First-principles data

Crystal, Space group, System, Functional, Remark, Ionization energy [eV], observed
Rb2KAs, P63/mmc, "(11-20) surface, 14.6 Å film", r²SCAN, -, 2.47, -
GeSe, R-3m, "sheet, 3 layers", MVS, doubtful, 3.91, "GeSe (orthorhombic (GeS-type, Pnma)): ionisation energy = 5.47 eV (photoemission)"
CaBi₂O₄, R-3m, "free-standing 2D crystal, 2 monolayers", LDA, -, 4.72, -
Mo₃S₅Te, -, "P_{S} (site 3 of 5) in a sheet, 1 out of 15", LDA, doubtful, 5.23, -
ZnInAsSe(11-20), R3m, 4.2 Å thick film, r2SCAN+SOC, -, 5.64, -
ilmenite-type SnTiO₃, R-3, "free-standing 2D crystal, number of layers: 1", optPBE-vdW, -, 5.55, -
MgPSe₃, -, "Te_{Se} in a sheet, 1 out of 24", HISS, -, 6.80, -
Ga₆Te₃SeS₂, Cm, "free-standing 2D crystal, 2 monolayers", r2SCAN+D3(BJ), doubtful, 5.27, -